Calculated properties

With MACE-MPA-0 (machine-learned potential), we obtain for PbAs2Nb2O9 in I4/mmm, No. 139 a V/N of 13.6 Å³ per atom.
Calculations on NbZr2CN2 in Pm, No. 6 with MACE-MPA-0 (machine-learned potential) yield a formation enthalpy of -0.93 eV atom⁻¹.
Calculations on Cd3SeTe2 in P3m1, No. 156 with RPBE yield a computed direct band gap of 0.487 eV.
Experiment gives CuI (P63mc) a volume of 28.51 Å³/atom (diffraction). Calculations on wurtzite copper monoiodide with PBE+D4 yield a V/N of 27.6 Å³ per atom.
With MACE-MPA-0 (machine-learned potential), we obtain for ordered Ba0.5Ca0.5SnO3 in Imm2, No. 44 a V/N of 13.9 Å³ per atom.
Calculations on Zr2Pb3O7 in I4/mmm, No. 139 with r2SCAN+rVV10 yield a m_e* of 0.42 m₀.
With PBEsol+D3(BJ), we obtain for ordered Sn0.5Ge0.5O2 in Cmmm, No. 65 (biaxially strained by -2% in the (001) plane) (remark: without LO-TO splitting) a maximum zone-center phonon frequency (no LO-TO splitting) of 816 1/cm.
Calculations on ZrVC2 in R-3m with PET-OMAD-S (machine-learned potential) yield a lowest zone-center optical phonon frequency (negative if imaginary) of 187.2 1/cm.
With SevenNet-0 (machine-learned potential), we obtain for ordered Hg0.5Cd0.5S0.5Se0.5 in Pmm2, No. 25 a formation enthalpy of -0.39 eV atom⁻¹.
With SCAN, we obtain for ordered Sn0.25Si0.75 in Pmma, No. 51 (same cell size and shape as GeSi3) a DOS near E_F (about ±0.2 eV) of 0.107 states/eV per atom.
Calculations on Zn2AsBr in P2, No. 3 (biaxially strained by -0.8% in the (001) plane) with HSE06@PBE yield a computed direct band gap of 1.221 eV.
With MACE-MPA-0+D3(BJ) (machine-learned potential), we obtain for Ga2TeSe in R3m (-0.5% biaxial strain in the (0001) plane) a strain-induced change in total energy of 0.352 meV/atom and an average in-plane normal stress (+ tensile, − compressive) of -0.424 GPa.
With DFT (LDA), we obtain for KO3Cl in Pnma, No. 62 (applied [001]–[100] shear of +6.75%) (remark: doubtful) a harmonic average of the effective mass of holes over crystal directions of 7.664 m₀.
With PBE0@PBE, we obtain for ordered K0.5Na0.5TaO3 in P4/mmm, No. 123 a computed direct band gap of 4.794 eV.
Calculations on ordered Ga0.5Al0.5Sb in P3m1, No. 156 with PET-MAD-S 1.6 (machine-learned potential) yield a V/N of 29.2 Å³ per atom.
With DFT (PBEsol), we obtain for L10 FeNi in P4/mmm, No. 123 (applied [110]–[001] shear of +5.4%) a lowest zone-center optical phonon frequency (negative if imaginary) of 201.1 1/cm.
With DFT (LDA), we obtain for ordered PtS0.5SeTe0.5 in P3m1, No. 156 a V/N of 20.1 Å³ per atom.
Calculations on ordered MnSe0.5Te0.5 in P3m1, No. 156 with MACE-MPA-0 (machine-learned potential) (remark: not the ground state) yield an elastic constant C44 of 11.16 GPa.
Calculations on Co2Al2WTi in C2221, No. 20 with DFT (PBE) yield a formation enthalpy of -0.33 eV atom⁻¹.
Calculations on Al3RhRu5Ti3 in P4mm, No. 99 (uniaxial strain ∥ [100]: +1.5%) with DFT (PBE) yield a DOS near E_F (about ±0.4 eV) of 0.446 states/eV per atom, a strain-induced change in total energy of 2.663 meV/atom and a uniaxial stress (tension positive) of 4.209 GPa.
With GW (G₀W₀@PBE), we obtain for ordered Si0.5Ge0.5O2 in I-4m2, No. 119 a computed direct band gap of 6.187 eV.
With PBE+SOC, we obtain for zinc-blende gallium bismide in F-43m, No. 216 a formation enthalpy of 0.02 eV atom⁻¹.
Calculations on Mo6W in Fmmm, No. 69 with PET-OMat-S (machine-learned potential) yield an incompressibility of 253 GPa.
As measured, LiC6 (P6/mmm) has a band gap of 0 eV (a metal, no gap). With rSCAN, we obtain for LiC6 in P6/mmm a computed VBM–CBM gap of 0.00 eV.
With DFT (r2SCAN), we obtain for Sn2CGe in P-4m2 (at 6 GPa) (remark: without LO-TO splitting) a maximum zone-center phonon frequency (no LO-TO splitting) of 516 1/cm.
Experimentally, ZnV2O6 (C2) has an optical gap of 2.09 eV (from a Tauc plot for an indirect gap, at an unstated temperature, by diffuse reflectance, on a powder). With HSE06+D3(BJ), we obtain for ZnV2O6 in C2 (at 15 GPa) a computed VBM–CBM gap of 3.41 eV.
Calculations on alpha-dilithium oxide (biaxially strained by +2.4% in the (110) plane) with PBE+D3 yield a lowest zone-center optical phonon frequency (negative if imaginary) of 418.4 1/cm.
Calculations on Ag3ScF2Cl4 in I4/mmm with DFT (PBE) yield a computed direct band gap of 2.760 eV.
With DFT (PBEsol), we obtain for GaRbF4 in I-4m2, No. 119 a formation enthalpy of -2.71 eV atom⁻¹.
Calculations on MoW2Nb in Cmm2, No. 35 (biaxially strained by -1% in the (010) plane) with DFT (PBEsol) yield a DOS near E_F (about ±0.2 eV) of 0.411 states/eV per atom, a mean Fermi velocity ⟨v_F⟩ of 7.499 10⁵ m/s, a strain-induced change in total energy of 4.898 meV/atom and an average in-plane normal stress (+ tensile, − compressive) of -4.792 GPa.
Experimentally, unstrained In2O3 (cubic, Ia-3) has an electron mass of 0.3 m_e. Calculations on corundum-type diindium trioxide in R-3c, No. 167 (uniaxial strain ∥ [0001]: +3%) with DFT (PBEsol) yield a m_e* of 0.15 m₀.
Calculations on AgNiSn in I4/mmm with PET-OMat-S (machine-learned potential) yield a V/N of 17.2 Å³ per atom.